Simulation summary

Crystal; Symmetry; Case; Method; Remark; Cell volume per atom [Å³/atom]; expt.
GdMn2Sb2; P-3m1; -; DFT (PBE); -; 25; -
TiZrGe; Cmcm; -; DFT (PBE); -; 19; -
FeCoPt2B4; Pm; +1.6% biaxial strain in the (100) plane; MACE-MPA-0 (machine-learned potential); doubtful: it relaxed to a cell whose proportions differ from the given one's by over 8%; 10; -
Ti2SrBaO6; Amm2; uniaxially strained by +0.5% along [100]; rigid-ion Morse (force field); doubtful; 12; -
Cu3Au-type Nb3Si; -; -; DFT-LDA; -; 16; volume = 18.79 Å³/atom (diffraction)
Ta4O5S5; P-1; -; DFT (PBE); -; 24; -
Sc2InGaS6; Cm; -; DFT (PBEsol); -; 21; -
RbF; Fm-3m; uniaxially strained by +1% along [110]; DFT-LDA; -; 20; unstrained RbF (Fm-3m): volume = 22.43 Å³/atom (diffraction)
rock-salt TiN; -; uniaxially strained by +1.5% along [110]; PET-OMAD-S (machine-learned potential); -; 9; unstrained TiN (Fm-3m): volume = 9.49 Å³/atom (diffraction)
ScGe2NbO6; Amm2; under biaxial strain of -1% in the (001) plane; PET-MAD-S 1.6 (machine-learned potential); -; 14; -
P; Cmce; -; PBE+D3; -; 19; volume = 19.03 Å³/atom (293 K, diffraction)
hexagonal close-packed Ag; -; -; DFT (PBEsol); -; 17; volume = 17.81 Å³/atom (diffraction)
Ti2ZrMoC4; P2/m; -; DFT (PBE); -; 11; -
alpha-GeTe; -; at p = 3 GPa; SCAN; -; 25; GeTe (Fm-3m) at ambient pressure: volume = 27.27 Å³/atom (diffraction)
Ti2Fe4SnC; P4/mmm; at 2.5 GPa; SevenNet-l3i5 (machine-learned potential); doubtful: it relaxed to a cell whose proportions differ from the given one's by over 8%; 12; -
orthorhombic SiSe2; -; -; rev-vdW-DF2; -; 28; volume = 28.28 Å³/atom (diffraction)
AlTiSm2O6; P4/mmm; at p = 4.5 GPa; PET-OMat-S (machine-learned potential); -; 11; -
rock-salt GeSe; -; -; rSCAN; -; 22; GeSe (Pnma): volume = 22.57 Å³/atom (diffraction)
NbTaO5; Immm; at p = 4.5 GPa; DFT (PBE); -; 14; -
ordered InSb0.6As0.4; I-4m2; -; PET-OMat-S (machine-learned potential); -; 34; -
SnTiBa2O6; Pmm2; under biaxial strain of +1% in the (001) plane; CHGNet 0.3.0+D3(BJ) (machine-learned potential); -; 14; -
wurtzite ZnTe; -; -; r2SCAN meta-GGA; -; 29; volume = 27.59 Å³/atom (diffraction)
Sn4Ni3Co3TeS3; Cm; uniaxially strained by -1.6% along [010]; DFT (PBE); -; 17; -
rock-salt AgCl; -; -; DFT (PBEsol); -; 20; volume = 21.33 Å³/atom (diffraction)
Cu5Co9; P3m1; -; EAM (force field); -; 11; -
rock-salt ScS; Fm-3m; under biaxial strain of -1.5% in the (110) plane; BLYP; -; 18; unstrained ScS (Fm-3m): volume = 17.23 Å³/atom (diffraction)
Ta2ZrC3; P2_1/m; uniaxially strained by -0.5% along [001]; DFT (PBEsol); -; 11; -
AlNb6SiC4; P-6m2; -; PET-MAD-S 1.6 (machine-learned potential); -; 13; -
cubic Rb2Se; -; -; DFT-LDA; -; 39; volume = 42.97 Å³/atom (diffraction)
Co; I4/mmm; -; DFT-LDA; -; 10; Co (Fm-3m): volume = 11.13 Å³/atom (diffraction)
ordered Ba0.5Sr0.5Bi3; P4/mmm; uniaxially strained by -1% along [100]; PET-OMAD-S (machine-learned potential); -; 32; -
Cr3Si; Pm-3n; -; PET-OMat-S (machine-learned potential); -; 11; volume = 11.81 Å³/atom (diffraction)